Simulation summary

SnGeSi2O8 (C2), +2% uniaxial strain along [100] by DFT-PBE => distance from O to its farthest first-shell neighbor 1.771 Å, mean ε_trans -0.350 %
cobalt (Fm-3m) by DFT (LDA) => net spin moment 1.52 μ_B/atom; vs measured: saturation moment per atom = 1.7 μB (fcc, approximate value)
germanium monosulfide, free-standing 2D crystal, +1.5% in-plane biaxial strain by DFT-PBE => IP 5.17 eV
C (Fd-3m) by DFT-r2SCAN (remark: without LO-TO splitting) => maximum zone-center phonon frequency (no LO-TO splitting) 1323 cm⁻¹; vs measured: highest zone-centre phonon = 1332 cm⁻¹ (diamond, single crystal, T2g, Raman)
GdPt4In (F-43m), -0.75% biaxial strain in the (001) plane by CHGNet 0.3.0 (machine-learned potential) => E_strain 0.609 meV/atom, average in-plane stress (tensile positive) -0.705 GPa
InGaN2 (indium gallium nitride) (R-3m), under 16 GPa by HSE06@PBE => theoretical band gap 2.04 eV; vs measured: In0.5Ga0.5N (alloy, wurtzite, P63mc): band gap = 1.75 eV (film, 295 K, optical absorption)
Ga4AsSb3 (Cm), under 1 GPa by DFT (LDA) => atomic volume 26.3 Å3/atom
In2SeS (Pm), under biaxial strain of +2.4% in the (001) plane by PBE+D3(BJ) => distance from S to its farthest first-shell neighbor 2.577 Å, strain perpendicular to the (001) plane -2.000 %